According to r2SCAN+U, orthorhombic Co$_2$V$_2$O$_7$ (cobalt vanadium oxide) (Fdd2) has a formation energy from the elements of -2.0 eV atom⁻¹.
At the r2SCAN+rVV10 level, monoclinic AsBrO$_4$Te (P2$_1$/m) shows a formation energy from the elements of -1.0 eV atom⁻¹.
According to HSE06+D3, hexagonal ZnTe (zinc telluride) (P6$_4$22) has a formation energy from the elements of -0.4 eV atom⁻¹. In experiments on ZnTe (F-43m), the formation enthalpy is -119.2 kJ/mol (experimental value from handbooks).
According to DFT-r2SCAN, hexagonal C$_2$SbZr$_3$ (P6$_3$/mmc) has a formation energy from the elements of -1.0 eV atom⁻¹.
According to DFT-r2SCAN, SrGaSn5 (R-3m) has a formation energy from the elements of -0.2 eV atom⁻¹.
At the DFT-r2SCAN level, monoclinic CaNiAu$_5$As$_3$ (calcium nickel gold arsenide) (Pm) shows a formation energy from the elements of -0.3 eV atom⁻¹.
At the DFT-r2SCAN level, tetragonal Ti-Cr-In compound TiCr$_2$In (I4/mmm) shows a formation energy from the elements of -0.1 eV atom⁻¹.
According to r2SCAN+U+rVV10, triclinic Cu$_3$H$_2$Si$_4$CO$_{14}$ (P$\bar{1}$) has a formation energy from the elements of -2.0 eV atom⁻¹.
According to DFT-r2SCAN, orthorhombic LaSmSiO5 (P2_12_12_1, orthorhombic) has a formation energy from the elements of -3.5 eV atom⁻¹.
At the DFT-r2SCAN level, Ca2MnTaO6 (P21/c) shows a formation energy from the elements of -3.0 eV atom⁻¹.
According to r2SCAN+rVV10, Ta2Te5 (P21/m) has a formation energy from the elements of -0.4 eV atom⁻¹.
At the r2SCAN+rVV10 level, monoclinic BiAl2Se5 (P2_1/c, monoclinic) shows a formation energy from the elements of -0.7 eV atom⁻¹.